MgZn₄VO₆ [C2/m, no. 12]
functional: r2SCAN+U
volume: 9.8 Å³/atom

TiMnFeGa [F4̄3m, no. 216]
functional: r2SCAN+rVV10
volume: 13.5 Å³/atom

PmP2O6Br [C2/m]
functional: r2SCAN+rVV10
volume: 15.4 Å³/atom

Mg2ZnO3 [Cmc21]
functional: DFT (r2SCAN)
volume: 11.8 Å³/atom

InSb [P42/mnm]
functional: r2SCAN+rVV10
volume: 36.6 Å³/atom
experiment: InSb (F-43m): volume 33.98 Å³/atom (diffraction)

FeV(BO₃)₂ [P2/c, no. 13]
functional: r2SCAN+U
volume: 9.0 Å³/atom

LaMg2AsS5 [P-1]
functional: r2SCAN+rVV10
volume: 20.8 Å³/atom

Nb₂Ni₃P₄ [P2₁/m, no. 11]
functional: r2SCAN+rVV10
volume: 13.8 Å³/atom